First-principles data

In8P3As5 (P3m1), Hg substituting for In (site 3 of 8), 1-in-24 replacement
functional: MS1
remark: doubtful: it includes the strain energy of another functional's geometry
energy of substitution: 1.14 eV

Sc2RuZn4(100) slab (P4/nmm), slab thickness = 6.7 Å
functional: HSE06
remark: doubtful: it includes the strain energy of another functional's geometry
surface formation energy: 1.42 J m-2

barium hafnium sulfide(001) slab (Pnma), slab thickness = 10.4 Å
functional: HSE06
remark: doubtful: the cells may differ in a second way, such as a distortion that only some of them made, so their differences needn't come from the stated change
electron affinity χ: 4.45 eV

GdAlF6 (Fm-3m)
functional: PBEsol
magnetic moment per atom: 0.88 μ_B/atom

NbVMn2(110) slab (P4/mmm), slab thickness = 4.1 Å
functional: r²SCAN
remark: doubtful
vacuum work function: 4.40 eV

Si3C4 (Imm2), Ga substituting for Si (site 6 of 6), 16.7% Ga
functional: HSE06
electronic DOS in a window of about ±0.4 eV centered on the Fermi energy: 0.096 states/eV per atom

Ag5Cu4(010) slab (Fmmm), slab thickness = 4.0 Å
functional: PBEsol
electronic DOS in a window of about ±0.2 eV centered on the Fermi energy: 0.345 states/eV per atom

Zn2In3(100) slab (P4/mbm), slab thickness = 10.8 Å
functional: vdW-DF3-opt2
remark: doubtful
electronic DOS in a window of about ±0.2 eV centered on the Fermi energy: 0.483 states/eV per atom

Ba2RhPdGa (P4/nmm)
functional: PBEsol
modulus of rigidity (Hill average): 15.71 GPa
modulus of elasticity (Hill average): 41.06 GPa
c11: 76.65 GPa
c12: 33.60 GPa
c13: 18.76 GPa
c33: 42.59 GPa

LaRuFeSi2(100) slab (I-4m2), slab thickness = 4.1 Å
functional: vdW-DF-cx
vacuum work function: 4.14 eV

AuAg2In(100) slab (I-4m2), slab thickness = 8.3 Å
functional: HISS
remark: doubtful: it includes the strain energy of another functional's geometry
surface formation energy: 0.87 J m-2

MnSn4Te5 (I4), neutral vacancy on the Te sublattice (next to 1 Mn and 5 Sn), supercell of 30 atoms
functional: PBEsol+DMFT
remark: not the ground state
largest lasting magnetic moment of any d shell in the paramagnetic regime: 4.762 μB
largest instantaneous d-shell magnetic moment: 4.789 μB

ScCuOS(101) slab (P4/nmm), slab thickness = 9.9 Å
functional: r2SCAN-L
IP: 4.39 eV

La6Ru2Zn (C2/m), (010) surface, 7.8 Å film
functional: HSE06
calculated bandgap: 0.00 eV

W5Mo (P4/mmm), vanadium substituting for W (site 3 of 3), 1-in-20 replacement
functional: r2SCAN+SOC
energy of substitution: -0.43 eV

gallium monosulfide(010) slab (Pnnm), slab thickness = 9.3 Å
functional: r²SCAN
vacuum work function: 4.84 eV
measured: GaS (P63/mmc): work function 5.8 eV (ultraviolet photoemission in ultrahigh vacuum)

magnesium orthogermanate (I4_1/amd)
functional: PBEsol
optical reflectivity at a wavelength of 589 nm: 9.858 %
index of refraction at 589 nm: 1.915
extinction coefficient k at 589 nm: 0.000
index of refraction at 193 nm: 2.127
extinction coefficient k at 193 nm: 0.444
measured: Mg2GeO4 (Fd-3m): refractive index 1.769 (powder, at 589 nm, grain immersion in white light)

CdAlAsSe(11-20) slab (R3m), slab thickness = 8.2 Å
functional: PET-OMAD-S (machine-learned potential)
surface formation energy: 0.51 J m-2

MgRh2Al (P4/mmm), neutral Al-on-Mg antisite, 32-atom cell
functional: r²SCAN
average outward relaxation of the first-neighbor shell around the defect: -0.025 Å
largest atomic shift in the host crystal: 0.052 Å

Sc3RuPt2 (P4/mmm), neutral Pt vacancy, 24-atom cell
functional: MS-B86bl
electronic DOS in a window of about ±0.4 eV centered on the Fermi energy: 0.489 states/eV per atom

ScHfCu (I4mm)
functional: r²SCAN
electronic DOS in a window of about ±0.2 eV centered on the Fermi energy: 1.330 states/eV per atom
mean Fermi speed: 2.284 10⁵ m/s

bcc columbium, Ba substitutional, 3.12% Ba substitution
functional: vdW-DF3-opt1
electronic DOS in a window of about ±0.4 eV centered on the Fermi energy: 1.354 states/eV per atom

IrSbTe (P213), (001) surface, 6.4 Å film
functional: N12-SX
electron affinity χ: 4.03 eV

MgPdGa (P-6m2), neutral vacancy on the Pd sublattice, supercell of 36 atoms
functional: OFR2
electronic DOS in a window of about ±0.4 eV centered on the Fermi energy: 0.340 states/eV per atom

LuScGe2 (Pm)
functional: HSE06
electronic DOS in a window of about ±0.4 eV centered on the Fermi energy: 0.374 states/eV per atom
modulus of rigidity (Hill average): 62.65 GPa
modulus of elasticity (Hill average): 153.6 GPa
Poisson's ratio (Hill): 0.226
longitudinal wave velocity of the polycrystalline aggregate: 4.852 km/s
S-wave velocity of the polycrystalline material: 2.887 km/s

InAl3P2Sb2 (Cmm2)
functional: PBEsol
formation energy per atom: -0.23 eV atom⁻¹

LaYAgZn (F-43m), Au substituting for Ag, 1 in 8
functional: BEEF-vdW
remark: doubtful: it includes the strain energy of another functional's geometry
energy of substitution: -1.03 eV

TiCo6Si6 (P-31m), Ga substituting for Si (site 1 of 3), 1-in-18 replacement
functional: TM
electronic DOS in a window of about ±0.4 eV centered on the Fermi energy: 0.606 states/eV per atom
spin polarisation of the electronic states near the Fermi level: -2.26 %
largest local magnetic moment (spin contribution): 0.411 μB

Mg5Zr4(100) slab (I4/mmm), slab thickness = 9.8 Å
functional: r²SCAN
vacuum work function: 3.28 eV

FePt5(101) slab (P4/mmm), slab thickness = 8.0 Å
functional: r²SCAN
electronic DOS in a window of about ±0.2 eV centered on the Fermi energy: 1.108 states/eV per atom
spin polarisation of the electronic states near the Fermi level: -5.01 %
largest local magnetic moment (spin contribution): 3.367 μB

Hf3Te2 (I4/mmm), Ti substituting for Hf (10-fold site), 16.7% Ti substitution
functional: N12
electronic DOS in a window of about ±0.4 eV centered on the Fermi energy: 0.665 states/eV per atom

WMoRu5Co (Amm2), Pd substituting for Co, 1 in 4
functional: PET-OMat-S (machine-learned potential)
energy of substitution: -0.10 eV